{"compound": "Zr4Ni5Sn4", "space_group": "No. 160", "method": "PBE", "V/N [Å³ per atom]": 18.3}
{"compound": "Lu5Pd2Sb", "space_group": "No. 140", "method": "r²SCAN", "V/N [Å³ per atom]": 23.7}
{"compound": "ZrBrCl", "space_group": "No. 186", "method": "r2SCAN+rVV10", "ΔH_f [eV/atom]": -1.77}
{"compound": "melilite-type Sr2MnGe2O7", "method": "r²SCAN", "V/N [Å³ per atom]": 15.2}
{"compound": "KNi2AlO6", "space_group": "No. 8", "method": "r2SCAN+rVV10", "ΔH_f [eV/atom]": -1.78}
{"compound": "Rb2HgF6", "space_group": "No. 139", "method": "r²SCAN", "net magnetic moment μ [μB/atom]": 0.00}
{"compound": "LiMnIrH6", "space_group": "No. 216", "method": "r²SCAN", "maximum magnetic moment on an individual atom [μ_B]": 4.26, "volume magnetization μ_0M [T]": 0.00, "ferromagnetic stabilization energy relative to the lowest competing magnetic order [meV per magnetic atom]": -32}
{"compound": "α-SrAl2O4", "system": "compare: elements", "expt.": "volume = 13.71 Å³/atom (diffraction), formation enthalpy = -2338.9 kJ/mol, or -3.463 eV/atom (298 K)", "method": "PBEsol", "PBEsol equilibrium volume [Å³ per atom]": 13.62, "PBEsol formation energy [eV/atom]": -3.083}